Calculated properties

We ran DFT (PBEsol) on the Zr_V^0 defect in C15 ZrV2 (supercell of 24 atoms) and found that its electronic density of states near the Fermi level (within about 0.4 eV) is 1.670 states/eV per atom.

We ran SCAN on a neutral Li-on-Nb antisite in ferroelectric LiNbO3 (R3c) (40-atom cell) and found that its total spin magnetic moment of the cell is 4 μ_B and its largest atomic spin magnetic moment is 0.819 μ_B.

When a (100)-oriented surface of Li2AgAlN2 (Pmn21) (6.4 Å thick film) is calculated with PET-OMat-S (machine-learned potential) (remark: doubtful: the cells may differ in a second way, such as a distortion that only some of them made, so their differences needn't come from the stated change), the surface energy γ is 0.56 J/m².

When a neutral Al vacancy (site 1 of 4) in InAl4Sb5 (Cm) (30-atom cell) is calculated with DFT (PBE), the theoretical energy of the lowest unoccupied state relative to the highest occupied state is 0.000 eV.

We ran r2SCAN+rVV10 on the Li_i^0 defect in t-ZrO2 (oxygen-rich, 24 atoms/cell) and found that its formation energy is 1.89 eV.

When Al5InGa2N8 (Cm) is calculated with DFT (LDA), the hole conductivity effective mass (directional harmonic mean) is 0.583 mₑ.

When Pb3HfZrTiO9 (Cm) is calculated with SevenNet-0 (machine-learned potential), the enthalpy of formation is -2.47 eV/atom.

When a (001)-oriented surface of FeB-type TiSi (Pnma) (9.9 Å thick film) is calculated with r2SCAN+rVV10 (remark: doubtful: it includes the strain energy of another functional's geometry), the surface energy γ is 2.80 J/m².

When the V_O^0 defect (site 6 of 6) in Pb3ZrTi2O9 (P4mm) (supercell size: 30 atoms, reference: pure elements) is calculated with vdW-DF-cx (remark: doubtful: it includes the strain energy of another functional's geometry), the formation energy is 5.46 eV.

We ran DFT (PBE) on BaSrMn2O6 (P-6m2) (remark: not the ground state; doubtful: it includes the strain energy of another functional's geometry) and found that its enthalpy of mixing ΔH_mix from the P63/mmc end members BaMnO3 and SrMnO3 is 10.57 meV/atom.

We ran DFT (PBEsol) on a (110)-oriented surface of LaZn2 (Imma) (7.9 Å thick film) and found that its surface energy γ is 1.20 J/m².

We ran DFT (r2SCAN) on the (11-20) surface of Sn3CGe2 (P3m1) (8.1 Å film) and found that its surface energy γ is 0.62 J/m².

We ran DFT (r2SCAN) on the P_N defect in TiN (on 1 of 16 sublattice sites) and found that its lattice parameter a is 4.294 Å, its ⟨dNN⟩ (dopant site, 6-fold coordination) is 2.295 Å and its change in average atomic volume is 3.908 %.

When cubic CsCdCl3 (Pm-3m) is calculated with DFT (PBEsol), the cell volume per atom is 28.3 Å³/atom. As measured, it has a volume of 28.12 Å³/atom (diffraction).

We ran DFT (r2SCAN) on the Sc_i^0 defect in ScTe (P63/mmc) (tellurium-rich, 32 atoms/cell) and found that its formation energy is 5.11 eV.

When the V_Sn^0 defect in ZnSnP2 (P-4m2) (supercell size: 32 atoms, reference: pure elements) is calculated with PBEsol+D3(BJ) (remark: doubtful: it includes the strain energy of another functional's geometry), the formation energy is 5.18 eV.

We ran DFT (LDA) on Al substituting for Ti in a sheet of TiS2 (25% Al) and found that its work function φ is 6.65 eV.

We ran WC on a (001)-oriented surface of SrCuO2 (Cmcm) (8.0 Å thick film) and found that its ionization potential is 3.67 eV.

When a neutral N vacancy in MoN (P63/mmc) (32-atom cell, Mo-rich) is calculated with PET-OMAD-S (machine-learned potential), the formation energy is 0.41 eV.

We ran DFT (PBE) on the (100) surface of Ni3Sb (Pmmn) (8.6 Å film) and found that its theoretical band gap is 0.00 eV.

We ran PET-OMat-S (machine-learned potential) on In4Sb3As (P-43m) and found that its transverse elastic wave velocity in the polycrystal is 1.859 km/s and its Debye temperature from elastic constants is 189.1 K.

When a (010)-oriented surface of Ga3AlPAs3 (Cm) (6.0 Å thick film) is calculated with DFT (r2SCAN), the avg. NN distance rNN is 2.394 Å, the vertical distance between the film's topmost and bottommost nuclei is 4.484 Å and the shortest interatomic distance d_min is 2.325 Å.

We ran DFT (PBE) on a (10-10)-oriented surface of 2H-AlP (13.5 Å thick film) and found that its theoretical band gap is 1.76 eV. Experimentally, bulk AlP (cubic, F-43m) has a band gap of 2.4 eV (298 K).

We ran LAK on Hf5Ge3 (P63/mcm) and found that its electronic density of states near the Fermi level (within about 0.4 eV) is 0.464 states/eV per atom.